formula; space group; system; method; formation energy [eV/atom]; lab value
Sc26HfN27F; F-43m, No. 216; NM calculation; r2SCAN meta-GGA; -2.15; -
Hf2S; P63/mmc; -; r2SCAN meta-GGA; -1.17; -
eta-AuSn4; Ccce, No. 68; -; r2SCAN meta-GGA; 0.03; AuSn4 (Aea2): formation enthalpy = -39.5 kJ/mol, or -0.08188 eV/atom (solution calorimetry)
BaSi2 (barium silicide); I41/amd, No. 141; -; r2SCAN meta-GGA; -0.38; BaSi2 (Pnma): formation enthalpy = -140 kJ/mol (powder, Knudsen effusion vapour pressures)
As2Se3; R-3m; -; HSE06+D3; -0.10; As2Se3 (P21/c): formation enthalpy = -85.9 kJ/mol (at 298 K, by fluorine combustion calorimetry)
Ta9Nb18B36S; Imm2, No. 44; NM calculation; r2SCAN meta-GGA; -0.68; -
Zr2RhCu; Fm-3m, No. 225; -; r2SCAN meta-GGA; -0.45; -
Cd5ZnO6; P31m, No. 157; -; r2SCAN meta-GGA; -1.25; -
SrLaPt2P2; P63/mmc; -; r2SCAN meta-GGA; -1.41; -
La3NbSi6O18; P1, No. 1; -; r2SCAN meta-GGA; -3.16; -
Ag2B2SeS3; C2, No. 5; -; r2SCAN meta-GGA; -0.28; -
NbMo5; Cmmm, No. 65; -; r2SCAN meta-GGA; -0.06; -
TlCu7Sb8F48; Fm-3m; -; r2SCAN meta-GGA; -2.18; -
Sc2HfS4; Cmmm, No. 65; -; r2SCAN+rVV10; -2.08; -
YNiRuSi2; I-4m2; -; r2SCAN meta-GGA; -0.91; -
MnSc7In8Se16; C2/m, No. 12; -; HSEsol; -1.25; -
orthorhombic strontium tin oxide; Pnma, No. 62; -; DFT (PBEsol); -2.32; -
CuGaSnSe4; I-4, No. 82; -; r2SCAN+rVV10; -0.50; -
MgZn2As2; P-3m1; -; r2SCAN meta-GGA; -0.43; -
(NH4)8Ge(TeBr6)3Br6; Pm-3m, No. 221; -; HSE06+D3; -0.56; -
ZrTi2Bi; Cmcm, No. 63; -; r2SCAN meta-GGA; -0.23; -
La3AlS6; Cmc21; -; HSE06 hybrid DFT; -2.17; -
Ru16AuSi15; Fm-3m, No. 225; -; r2SCAN meta-GGA; -0.56; -
hexagonal Bi2Ge2Te5; P-3m1; -; rev-vdW-DF2; -0.16; formation enthalpy = -210 kJ/mol (powder, 298 K, EMF of concentration cells)
As2Te3; C2/m; -; HSE06+D3; -0.01; formation enthalpy = -9 kcal/mol (298 K)
Ga2AlAsTe3; Pc, No. 7; -; r2SCAN+rVV10; -0.43; -
Zr2WSi2; P4/mbm, No. 127; -; r2SCAN meta-GGA; -0.77; -
Ga35VN36; P3m1, No. 156; -; r2SCAN meta-GGA; -0.65; -
Th3P4-type Nd3Te4; -; -; r2SCAN meta-GGA; -1.68; -
CdSb2; I4122, No. 98; -; r2SCAN+rVV10; -0.04; -
Hf2Ti3Ge4; P21/c; -; r2SCAN meta-GGA; -0.82; -
Zr3FeSi3; C2/m, No. 12; -; r2SCAN meta-GGA; -0.85; -